Simulation summary

According to HSE06+D3, W4Sb(N2)(N3)23 (space group P1) (no spin) has a theoretical band gap of 1.0 eV.
At the the study of doping limits (r²SCAN, against HSE06's band edges) level, Ho2Zn(SO4)2(TeO3)2 (space group P-1) shows an n-type doping limit (E_CBM − E_F) of 2.01 eV.
At the r²SCAN level, thortveitite-type Ca2As2O7 (space group C2/m) shows a ΔE_f of -2.3 eV per atom.
At the HSE06, as a correction to r²SCAN+rVV10 level, a (010) slab of beta-Li3VO4 shows an ionization potential from the HSE06 hybrid functional of 7.50 eV.
According to r²SCAN, C15 NbCr2 (space group Fd-3m) has a total magnetic moment per atom of 0.0 μ_B/atom.
At the r²SCAN+rVV10 level, a (001) slab of RbSc3O5 (space group C2/m) shows an E_surf of 1.1 J/m2.
At the r²SCAN level, CaAl2S4 (space group I422) shows an incompressibility of 44 GPa.
According to r²SCAN, a (201) slab of LaRh2P2 (space group P4/nmm) has a workfunction of 4.1 eV.
According to r²SCAN, Sr3Ir2O9 (space group R-3) has a ρ of 7.18 g/cm³ and an E_coh of 5.09 eV per atom.
At the r²SCAN+rVV10 level, a (010) slab of ordered RhIn0.8Al0.2 (space group C2/m) shows an E_surf of 1.7 J/m2.
At the HSE level, Rb2Cu2ThS4 (space group C2/m) (elements: metals) shows a minimum anti-site pair energy of 2.55 eV.
According to r²SCAN, BaPbSe2 (space group C2/c) has an incompressibility of 29 GPa.
At the r²SCAN level, a (010) slab of Ba2LuBO2N2 (space group C2/m) shows an E_surf of 0.9 J/m2.
According to r²SCAN+rVV10, Bi3AsSe3 (space group P2_1/m) has a shear modulus of 16 GPa and a Young's modulus E of 40 GPa.
According to r²SCAN, LiZnGaAs2 (space group P-4m2) has a hydrogenic donor binding energy of 3.4 meV, an effective donor Bohr radius a_D of 139.7 angstrom and a static relative permittivity ε_r screening a point charge of 15.3.
At the r²SCAN level, the (103) surface of MnCo2 (space group I4/mmm) shows a workfunction of 4.5 eV.
At the r²SCAN level, RbBa7Sc4Nb4O24 (space group P-43m) shows an incompressibility of 156 GPa.
At the r²SCAN level, a (331) slab of Ni2ZrAl (space group Fm-3m) (spin-unpolarized) shows an E_surf of 2.0 J/m2.
Measurements on SrY2O4 (Pnma) find a volume of 14.58 Å³/atom (diffraction). According to HSEsol, SrY2O4 (space group R3m) has a volume per atom of 16 Å³/atom.
At the SCAN level, an interstitial H atom in ScAlO3 perovskite (space group Pnma) shows a H-induced change in net cell magnetic moment (one atom added) of 1 Bohr magnetons.
According to r²SCAN, beta-HfNBr (space group R-3m) has a shear modulus of 19 GPa and a Young's modulus E of 50 GPa.
According to r²SCAN, ZrTe (space group R-3m) has a ρ of 6.27 g/cm³, a formation energy with respect to competing phases of 476 meV atom⁻¹, an E_coh of 4.54 eV per atom and a DOS at the Fermi level of 0.67 per eV per atom.
According to strained cells' stresses (r²SCAN+rVV10), LiGa2SbSe2 (space group P6_3mc) (temperature: 300, carriers: electrons, doping: 19) has a longitudinal elastic constant c_l (input to AMSET) of 77 GPa.
At the r²SCAN level, a (010) slab of CdBeO2 (space group Pna2_1) shows an E_surf of 1.0 J/m2.
At the r²SCAN+rVV10 level, KGaSiSe4 (space group I222) shows a total magnetic moment per atom of 0.0 μ_B/atom.
At the r²SCAN level, a (001) slab of BaAl2C2 (space group P2_1/m) shows an E_surf of 0.9 J/m2.
According to r²SCAN, a (103) slab of MgAl4SiAs6 (space group P-42_1m) has an E_vac − E_VBM of 5.4 eV.
According to r²SCAN+D4, Te6S3O20 (space group Pmn2_1) has an incompressibility of 33 GPa.
According to r²SCAN, Y4TaN5 (space group I4) has a ΔE_f of -1.8 eV per atom.
At the r²SCAN+rVV10 level, BaPbSnTeSe2 (space group P3m1) shows a ρ of 6.40 g/cm³, a formation energy with respect to competing phases of 64 meV atom⁻¹ and an E_coh of 3.86 eV per atom.
At the r²SCAN+rVV10 level, a (311) slab of Cu3AuI4 (space group P-43m) shows an E_surf of 0.2 J/m2.
According to r²SCAN, ZnIn14TcO24 (space group P-1) has an incompressibility of 169 GPa.